First-principles data

[r²SCAN] rocksaline MgMoN2: lattice constant a = 2.911 Å, lattice constant c = 10.52 Å, density = 6.379 g/cm³, mean distance to the nearest neighbour = 2.127 Å, shortest distance from Mg to its first shell of neighbours = 2.148 Å, longest distance from Mg to its first shell of neighbours = 2.148 Å [lab value: a = 2.924 Å (powder XRD)]
[LDA] FeIrRh3 (space group #8) (remark: not the ground state): net magnetic moment = 0.55 μB per atom
[optB86b-vdW] Cu3Au-type Pt3Mg: density of states within about 0.4 eV of the Fermi level = 0.785 states/eV per atom
[optB88-vdW] HfSnSe3Te (space group #156): formation energy = -0.76 eV per atom
[LDA] FeIr2Mg3 (space group #123) (remark: not the ground state): formation energy = -0.05 eV per atom
[r²SCAN+SOC] K2NaYI6 (space group #146): volume = 43.8 Å³ per atom
[r²SCAN] IrRhZnGa (space group #216), +1.5% biaxial strain in the (110) plane: density = 13.02 g/cm³, mean distance to the nearest neighbour = 2.587 Å, shortest distance from Ga to its first shell of neighbours = 2.585 Å, longest distance from Ga to its first shell of neighbours = 2.639 Å, strain normal to the (110) plane = -1.238 %
[PET-OMat-S (machine-learned potential)] YTlSnI6 (space group #149): bulk modulus = 11 GPa
[PET-OMat-S (machine-learned potential)] HfIrCu (space group #63), +1.6% biaxial strain in the (010) plane: energy relative to the unstrained cell = 6.306 meV/atom, mean in-plane stress, positive in tension = 3.755 GPa
[rev-vdW-DF2] AlSbSiS (space group #156): elastic constant C33 = 24.68 GPa, elastic constant C44 = 6.99 GPa, Poisson's ratio (Hill average) = 0.255
[GGA-PBEsol] In3GaP2Sb2 (space group #12): volume = 22.7 Å³ per atom
[LDA] NbIr2Cu (space group #123): lowest optical phonon at the zone centre (negative if imaginary) = 84.91 cm⁻¹
[HSE] BaSrPb4Te6 (space group C2/m): density = 6.856 g/cm³, mean distance to the nearest neighbour = 3.242 Å, lattice constant a = 8.140 Å, lattice constant b = 14.13 Å, lattice constant c = 8.125 Å, β of the conventional cell = 109.4 °
[GW (G0W0@r²SCAN)] Rb2SbF5 (space group Cmcm): computed band gap = 7.86 eV
[TM] MgPbC4N4S4 (space group #82): hole mass (harmonic mean over directions) = 1.454 m_e
[rVV10] Bi3SbSe4Te2 (space group #8): formation energy = -0.30 eV per atom